Calculated properties

r2SCAN predicts that rhombohedral SrSnO$_{3}$ (R$\bar{3}$, rhombohedral) has a volume of 15 Å³/atom. Experimentally, SrSnO3 (Pnma) has a volume of 13.07 Å³/atom (diffraction). r2SCAN+rVV10 predicts that trigonal Hg$_{7}$Tl$_{2}$ (P$\bar{3}$1m, trigonal) has a volume of 26 Å³/atom. r2SCAN+rVV10 gives orthorhombic LiAc$_{2}$Ge$_{3}$ (Fmmm, orthorhombic) a volume of 25 Å³/atom. r2SCAN+rVV10 gives tetragonal PaFeSb$_{2}$ (P4/nmm, tetragonal) a volume of 22 Å³/atom. r2SCAN+rVV10 gives rhombohedral CsScSe$_{2}$ (R$\bar{3}$m, rhombohedral) a volume of 29 Å³/atom. r2SCAN+rVV10 predicts that orthorhombic CaSc$_{2}$S$_{4}$ (Pnma, orthorhombic) has a volume of 21 Å³/atom. As measured, it has a volume of 20.63 Å³/atom (diffraction). vdW-DF3-opt2 predicts that rhombohedral Ge$_{3}$As$_{2}$Se$_{6}$ (R$\bar{3}$m, rhombohedral) has a volume of 23 Å³/atom. r2SCAN gives tetragonal FeCo$_{2}$Ga$_{3}$ (P4/mmm, tetragonal) a volume of 12 Å³/atom. r2SCAN gives hexagonal Th$_{5}$NiBi$_{3}$ (P6$_{3}$/mcm, hexagonal) a volume of 29 Å³/atom. r2SCAN+rVV10 gives cubic InGa$_{3}$Sb$_{4}$ (P$\bar{4}$3m, cubic) a volume of 30 Å³/atom. HSE06 predicts that monoclinic Sc$_{2}$GeTe$_{4}$ (C2/m, monoclinic) has a volume of 30 Å³/atom. r2SCAN gives LuIr2Si (I41/amd) a volume of 17 Å³/atom.